DFT results

[HSE06] gurimite (barium orthovanadate): theoretical band gap = 5.39 eV; vs observed: band gap = 3.57 eV (powder, UV-vis diffuse reflectance)
[r2SCAN+rVV10] monoclinic LuGa₃O₆ (C2/c, monoclinic): magnetization M = 0.00 μ_B/atom
[r²SCAN] CrTiN (P4/nmm): maximum local moment m_max = 1.81 μ_B, magnetization = 0.00 T, magnitude of the spin polarisation of the Fermi-level density of states = 0.00 %, lowest energy among non-FM spin configurations, referenced to FM = -181 meV per magnetic atom
[r2SCAN+U] rhombohedral Ni₂Fe₃GaO₈ (R3m, rhombohedral): magnetization M = 1.07 μ_B/atom